crystal & symmetry & case & functional & remark & result & measured \\
\hline
ordered Ta$_{0.6}$Nb$_{0.4}$ & I4/mmm, #139 & substitutional Sc on the Ta site (Sc$_{Ta}$) (next to 4 Nb and 4 Ta), 1-in-15 replacement & DFT-PBEsol & - & density of states within about 0.4 eV of the Fermi level 1.363 states/eV per atom & - \\
Pd3 Rh1 Sc4(110) slab & P4/mmm, #123 & 4.5 Å slab & r2SCAN+SOC & doubtful: it includes the strain energy of another functional's geometry & surface energy 1.32 J/m2 & - \\
chalcopyrite CuGaSe2 & I-42d & Te substituting for Ga, 1 in 8 & PBEsol+D3(BJ) & doubtful: it includes the strain energy of another functional's geometry & substitution energy 2.92 eV & - \\
Ag5Cu2 & C2/m & neutral Cu vacancy, 35-atom cell, Cu-rich & DFT-HSE06 & doubtful: it includes the strain energy of another functional's geometry & formation energy 0.44 eV & - \\
Y5SiSe5 & P-1 & neutral Y vacancy (site 3 of 3), 33-atom cell & DFT-PBEsol & doubtful: it relaxed to a cell whose proportions differ from the given one's by over 8% & density of states within about 0.4 eV of the Fermi level 0.168 states/eV per atom & - \\
Ta5Nb3C8 & P4/mmm & Pb substituting for Ta (site 2 of 2), 1 in 10 & SOGGA & - & substitution energy 7.84 eV & - \\
As1 Cu1 Sr1 & P6$_3$/mmc, #194 & substitutional Pb on the Cu site (Pb$_{Cu}$), 1-in-8 replacement & r2SCAN+rVV10 & - & computed gap between filled and empty levels 0.000 eV & - \\
LuScTa2O8 & P2 & neutral Ta vacancy (site 1 of 2), 24-atom cell & r2SCAN0 & - & computed widest gap near the Fermi level 3.187 eV; computed gap between filled and empty levels 1.712 eV; net spin moment of the cell 1 μB; largest spin moment on one atom 0.239 μB & - \\
Zr2TaWC4 & P2/m & neutral Zr vacancy (site 1 of 2), 32-atom cell & DFT-PBEsol & - & density of states within about 0.4 eV of the Fermi level 0.296 states/eV per atom & - \\
S2 Sb6 Te7 & C2/m, #12 & - & GAM & - & computed band gap 0.34 eV & - \\
Ir2 O8 Ti1 W1 & Cmm2, #35 & neutral Ir vacancy (V$_{Ir}$) (site 2 of 2), 24-atom supercell, referenced to the pure elements & DFT-PBEsol & - & formation energy 0.54 eV & - \\
Pu1 Zn2 & Fd$\bar{3}$m, #227 & - & HISS & - & density of states within about 0.4 eV of the Fermi level 0.897 states/eV per atom; spin polarisation near the Fermi level 59.63 %; largest spin moment on one atom 5.069 μB & - \\
silver aluminium telluride & Pmn2$_1$, #31 & - & DFT-HSE06 & - & volume 31.2 Å³/atom & AgAlTe2 (I-42d): volume 29.31 Å³/atom (diffraction) \\
Al3 Ir2 Ni1 Y3 & P$\bar{6}$2m, #189 & - & DFT-HSE06 & - & computed band gap 0.00 eV & - \\
N1 Ta1 W1 & P3m1, #156 & - & PET-OMAD-S (machine-learned potential) & - & volume 12.6 Å³/atom & - \\
Br13 Cs6 Li9 S2 & P1, #1 & mid pair & SevenNet-l3i5 (machine-learned potential) & - & interaction energy of the pair (negative for attraction) -1.010 eV & - \\